DFT results

Task: estimate the DFT-r2SCAN result for the (100) face of monoclinic CsTaSBr₄ (space group C2) (d_slab = 11.3 Å).
Answer: ionization energy 6.90 eV

Task: estimate the rMGGAC result for a neutral vacant Ga site (site 1 of 3) in hexagonal Ba₂Ga₃Si (space group P6̄m2) (supercell size: 24 atoms).
Answer: density of states N(E) averaged over approximately EF ± 0.4 eV 0.468 states/eV per atom

Q: What does DFT-r2SCAN give for the (010) face of monoclinic AgCu₉ (space group C2/m) (d_slab = 3.6 Å)?
A: The work function Φ is 4.65 eV.

Q: What does MACE-MPA-0 (machine-learned potential) give for tetragonal Ru₃Ta₃Ni₂ (space group P4mm)?
A: The V/N is 14.4 Å3/atom.

Task: estimate the v2-sregTM result for a neutral vacant Ag site in tetragonal WPd₂Ag (space group P4/mmm) (supercell size: 32 atoms).
Answer: density of states N(E) averaged over approximately EF ± 0.4 eV 0.584 states/eV per atom

Q: What does DFT (LDA) give for Sn at the Si position in cubic FeSi (space group Pm3̄m) (1/16 substitution) (remark: doubtful: it includes the strain energy of another functional's geometry)?
A: The substitution energy E_sub is 3.02 eV.

Q: What does MACE-MPA-0 (machine-learned potential) give for monoclinic Ta₂NiRh₃ (space group C2)?
A: The V/N is 14.9 Å3/atom.

Q: What does DFT-PBEsol give for Se substituting for Br in LiBr (space group P42/mnm) (1 in 16)?
A: The total spin magnetic moment of the cell is 0.998 Bohr magnetons and the maximum atom-resolved spin moment is 0.487 Bohr magnetons.

Q: What does r²SCAN+D3(BJ) give for a sheet of monoclinic HfZrVS₆ (space group Cm) (2-layer)?
A: The maximum atom-resolved spin moment is 1.081 Bohr magnetons.

Q: What does v2-sregTM give for tetragonal Ba₂As (space group I4/mmm)?
A: The density of states N(E) averaged over approximately EF ± 0.2 eV is 0.607 states/eV per atom.

Q: What does r²SCAN+D3(BJ) give for Se at the S position (site 3 of 4) in monoclinic PtSTe (space group Pm) (1/16 substitution)?
A: The density of states N(E) averaged over approximately EF ± 0.4 eV is 0.307 states/eV per atom.

Task: estimate the HSE06+D3 result for a sheet of Ga2TeSe (space group Pnma) (1 layer).
Answer: calculated direct gap Eg,dir 2.418 eV
When GaTe0.5Se0.5 (alloy, monoclinic, C2/m) is measured, the band gap is 1.8 eV (nanostructure, photoluminescence).